We ran PBEsol on HSE06 bands+SOC on β-H₂CdO₂ (-2.4% isotropic strain within the (0001) plane) and found that its electron mobility at 300 K (mean over directions) is 116.8 cm²/(V s), its electron mobility at 300 K (in the strained plane, on average) is 129.0 cm²/(V s) and its electron mobility at 300 K (normal to the strained plane) is 92.48 cm²/(V s).

We ran DFT (PBEsol) on γ-CuTi-type ZrAg (at a pressure of 9 GPa) and found that its volume is 18.2 Å³/atom. In the lab, ZrAg (P4/nmm) at ambient pressure shows a volume of 19.85 Å³/atom (diffraction).

When D03 Cu₃Al ((001)-plane biaxial strain: +2.4%, cell clamped out of plane) is calculated with LDA (VWN), the density of states within about 0.2 eV of the Fermi level is 0.271 states/eV per atom and the mean Fermi velocity is 11.82 10⁵ m/s.

We ran MACE-MPA-0 (machine-learned potential) on TaCo₂Al (space group P4/mmm) (remark: doubtful: it relaxed to a cell whose proportions differ from the given one's by over 8%; without LO-TO splitting) and found that its top optical phonon is 311 cm-1.